First-principles data

Task: estimate the PET-MAD-S 1.6 (machine-learned potential) result for ZrTiSi (P-62m).
Answer: volume 17.8 Å³ per atom

Task: estimate the DFT-r2SCAN result for SnSiC (P-3m1).
Answer: volume 17.9 Å³ per atom

Q: What does DFT-HSE06 give for tetragonal BaPbO3 (I4/mcm)?
A: The volume is 15.5 Å³ per atom.
In the lab, BaPbO3 (C2/m) shows a volume of 15.47 Å³/atom (diffraction).

Q: What does DFT-PBEsol give for Sr2InNbO6 (Fm-3m) (remark: without LO-TO splitting)?
A: The highest zone-center phonon is 848 cm⁻¹.

Q: What does DFT (LDA) give for SrHOI (P63mc)?
A: The hole mass (harmonic mean over directions) is 0.747 m_e, the shear modulus (Hill average) is 14.94 GPa, the Young's modulus (Hill average) is 39.83 GPa, the elastic constant C11 is 67.83 GPa and the elastic constant C12 is 33.16 GPa.

Q: What does DFT-PBEsol give for VPdGeSi (Pmn21)?
A: The elastic Debye temperature is 386.8 K.

Task: estimate the PBEsol+D3 result for Mg4Hg2Te3S3 (P1).
Answer: volume 27.3 Å³ per atom

Q: What does HSE03 give for HfTiNb8 (Cmmm) (+3% biaxial strain in the (010) plane) (remark: doubtful)?
A: The energy relative to the unstrained cell is 11.69 meV/atom.